Calculated properties

AsO5V2 (space group I41/amd, no. 141) by PBE+U -> length of lattice vector a 5.686 Å, c lattice constant 12.70 Å
diamond-cubic Ge (space group Fd-3m) by HSEsol -> calculated Eg (direct) 0.292 eV
AsCd2I (space group R3m, no. 160), on the lattice of Cd2AsBr by optB88-vdW -> C44 7.75 GPa, ν_VRH 0.353
K5AgSe3 (space group P-62m), +0.75% biaxial strain in the (0001) plane by HSE06@PBE -> calculated Eg (direct) 1.953 eV
ordered Sc0.625In0.375N (space group Pmm2, no. 25), +2.4% uniaxial strain along [010] by PW91 -> calculated band-gap energy 1.0 eV
BaBr6Cs4 (space group R-3c, no. 167), +2.4% uniaxial strain along [11-20] by PBE -> E_strained − E_unstrained 0.738 meV per atom, uniaxial tensile stress (negative in compression) 0.206 GPa
cubic CsF3Pb, +1.5% biaxial strain in the (001) plane by MACE-MPA-0 (machine-learned potential) -> E_strained − E_unstrained 2.827 meV per atom, half-trace of the in-plane stress tensor (compression negative) 1.237 GPa
ordered Ga0.5Al0.5As (space group P-4m2, no. 115), -1.5% biaxial strain in the (001) plane by PBEsol -> V/N 22 Å³/atom
Ge7Si5 (space group P3m1, no. 156) by PET-OMAD-S (machine-learned potential) -> V/N 21 Å³/atom
GaNbO4 (space group P21/c), on the lattice of AlNbO4 by HSE06@PBE -> calculated band-gap energy 3.8 eV
ordered In0.5Ga0.5As (space group R-3m, no. 166) by PBEsol -> V/N 21 Å³/atom
TiMoCo4 (space group F-43m), +1% uniaxial strain along [111] by MACE-MPA-0 (machine-learned potential) -> V/N 12 Å³/atom
CdS2Sn4Te3 (space group I4mm, no. 107), at 1 GPa by LDA -> V/N 27 Å³/atom
MgO (space group P42/mnm, no. 136) by PBE+D4 -> V/N 13 Å³/atom; vs experiment: MgO (Fm-3m): volume 9.35 Å³/atom (300 K, diffraction)
zinc-blende MgSe (space group F-43m, no. 216) by AM05 -> V/N 27 Å³/atom
C16 Al2Cu, at 3 GPa by LDA -> V/N 14 Å³/atom; vs experiment: Al2Cu (I4/mcm) at ambient pressure: volume 14.96 Å³/atom (diffraction)
C4GePb5 (space group R3m, no. 160) by PET-MAD-S 1.6 (machine-learned potential) -> lowest Γ-point phonon frequency excluding acoustic modes (imaginary reported as negative) 23.58 cm-1
wurtzite BN, -2.4% uniaxial strain along [11-20], other dimensions held by PBE -> E_strained − E_unstrained 10.51 meV per atom, uniaxial tensile stress (negative in compression) -23.93 GPa
Al2O6ScY (space group P-3m1, no. 164), at 10 GPa by GLLB-SC -> calculated Eg (direct) 7.690 eV
tetragonal O3PbTi, -3.6% biaxial strain in the (110) plane by LDA (remark: doubtful: it includes the strain energy of another functional's geometry) -> E_strained − E_unstrained -12.90 meV per atom
PtCo9Al2 (space group P-3m1), at 2.5 GPa by PBEsol -> total magnetic moment per atom 1.1 Bohr magnetons per atom
GeSSe3Sn (space group Pm, no. 6) by PBE+D3(BJ) -> formation enthalpy -0.3 eV/atom
K2ClBr (space group R-3m), +1.5% uniaxial strain along [11-20] by vdW-DF-cx -> calculated band-gap energy 4.8 eV
ordered Sn0.5Ge0.5Te, two-dimensional structure by r2SCAN (remark: doubtful) -> EA 3.5 eV
Hf2O6PbSr (space group P4/mmm, no. 123) by PBE (remark: doubtful) -> conduction-band effective mass 0.83 m0
Al2As3In (space group P3m1, no. 156), -3% biaxial strain in the (0001) plane by MACE-MPA-0 (machine-learned potential) -> E_strained − E_unstrained 20.90 meV per atom, half-trace of the in-plane stress tensor (compression negative) -4.623 GPa
Bi2FeO6Sc (space group P4/mmm, no. 123) by PBEsol -> V/N 12 Å³/atom
Br4GaLi (space group Cmmm, no. 65), on the lattice of LiAlBr4 by LDA -> directionally averaged hole effective mass (harmonic mean) 0.949 m0
AlW (space group P-6m2, no. 187) by PET-OMat-S (machine-learned potential) (remark: without LO-TO splitting) -> maximum zone-center phonon frequency (no LO-TO splitting) 370 cm-1
cubic AlLaO3, +2% biaxial strain in the (001) plane, other dimensions held by PBE -> lowest Γ-point phonon frequency excluding acoustic modes (imaginary reported as negative) 103.1 cm-1
GaInSTe (space group Fmmm, no. 69), at 4 GPa by r2SCAN (remark: doubtful: the k-mesh, or the interpolation on it, may be too coarse) -> maximum first-shell bond length around gallium 3.772 Å, volume change -12.54 %
VSe2, sheet by WC (remark: doubtful) -> total magnetic moment per atom 0.1 Bohr magnetons per atom